DFT results

geversite (PtSb2) | PET-OMAD-S (machine-learned potential) | V/N 22.5 Å^3/atom [experiment: volume 22.28 Å³/atom (diffraction)]
CoFe5Ni4 (C2/m, No. 12) | EAM (force field) | V/N 11.3 Å^3/atom
α-CdO4S | DFT (PBE) | V/N 13.1 Å^3/atom [experiment: volume 12.12 Å³/atom (diffraction)]
ordered Ga0.5Al0.5Sb (P3m1, No. 156), -3% biaxial strain in the (11-20) plane | PET-OMat-S (machine-learned potential) | V/N 29.0 Å^3/atom
MoSi4Ti (F222, No. 22) | MACE-MPA-0 (machine-learned potential) | V/N 13.7 Å^3/atom
CoFeO6Sc2 (R3, No. 146) | DFT (PBE) | V/N 10.2 Å^3/atom
PtSe4Sn (P2/m, No. 10) | PBE+D3(BJ) | V/N 22.4 Å^3/atom
CHfSiTa (R3m, No. 160) | DFT (PBE) | V/N 14.8 Å^3/atom
Co2Ir (I4/mmm, No. 139), at 2.5 GPa | DFT (PBEsol) | V/N 11.6 Å^3/atom
CdTeMoO6 (P-421m), +1.2% biaxial strain in the (001) plane | PBE+D3(BJ) | V/N 14.4 Å^3/atom [experiment: unstrained CdTeMoO6 (P-421m): volume 14.07 Å³/atom (293 K, diffraction)]
HgZnAsI (P3m1) | PBE+D3(BJ) | V/N 29.3 Å^3/atom
ordered W0.5Mo0.5S1.5Se0.5 (P3m1, No. 156), +0.8% biaxial strain in the (0001) plane | rev-vdW-DF2 | V/N 18.8 Å^3/atom